Simulation summary

Task: estimate the SevenNet-0 (machine-learned potential) result for HfZrGeSiO8 (I-4).
Answer: V/N 10.3 Å3/atom

Q: What does PBEsol give for dolomite-type BaB2TiO6 (R-3)?
A: The V/N is 11.9 Å3/atom.
Experiment gives BaB2TiO6 (R-3) a volume of 11.92 Å³/atom (diffraction).

Q: What does PBE give for ordered CdS0.25Se0.25Te0.5 (Pmm2)?
A: The V/N is 25.4 Å3/atom.

Task: estimate the PBE result for FePtNi (P3m1) (-0.5% biaxial strain in the (0001) plane).
Answer: V/N 13.0 Å3/atom